Computed values

Formula, Symmetry, Theory, Result, measured
BaAg5, "P6/mmm, hexagonal", r²SCAN, V/N 22.7 Å³/atom, volume 21.94 Å³/atom (diffraction)
LiTaOF4, "P1, triclinic", "at 0 K, r2SCAN", maximum rij^S 117.37 pm/V; maximum clamped electro-optic figure of merit n³r 718.7 pm/V; max. n³r^S/ε (ε parallel to the field) 16.68 pm/V, -
SrAg2Br4, "I422, tetragonal", r2SCAN+rVV10, "lowest optic-mode frequency ω_opt,min 40 1/cm; maximum phonon frequency ω_max 167 1/cm", -
KCu3Se2, "C2/m, monoclinic", HSE, calculated Eg 1.05 eV, -